{"compound": "Ba2ZnNSb", "space_group": "P21/m", "method": "PBEsol", "V/N [Å³/atom]": 27.7}
{"compound": "CaY2Te3", "space_group": "Immm", "method": "r2SCAN", "V/N [Å³/atom]": 30.1}
{"compound": "HoPd2Si2", "space_group": "I4/mmm", "method": "PET-OMat-S (machine-learned potential)", "V/N [Å³/atom]": 17.1, "expt.": "volume 17.34 Å³/atom (diffraction)"}
{"compound": "Y2LuAu5", "space_group": "Amm2", "method": "PET-OMAD-S (machine-learned potential)", "V/N [Å³/atom]": 21.2}
{"compound": "Ba4SnGeO8", "space_group": "Pm", "method": "r2SCAN", "V/N [Å³/atom]": 18.7}
{"compound": "Mo2As2P", "space_group": "Cm", "method": "PBEsol", "V/N [Å³/atom]": 16.3}
{"compound": "HfTiTe2", "space_group": "P-62m", "method": "HSE06", "V/N [Å³/atom]": 22.1}
{"compound": "SrLaPt2P2", "space_group": "P-3m1", "method": "MACE-MPA-0 (machine-learned potential)", "V/N [Å³/atom]": 21.7}
{"compound": "Nb2WSe6", "space_group": "C2/m", "method": "rVV10", "V/N [Å³/atom]": 22.6}
{"compound": "Ti5AuIn4", "space_group": "P4/mmm", "method": "r2SCAN", "V/N [Å³/atom]": 18.5}
{"compound": "lithium orthotantalate", "space_group": "Pmn21", "method": "PBEsol", "V/N [Å³/atom]": 11.1, "expt.": "Li3TaO4 (C2/c): volume 9.43 Å³/atom (293 K, diffraction)"}
{"compound": "ZrTaNbN", "space_group": "P4/nmm", "method": "PET-OMat-S (machine-learned potential)", "V/N [Å³/atom]": 15.5}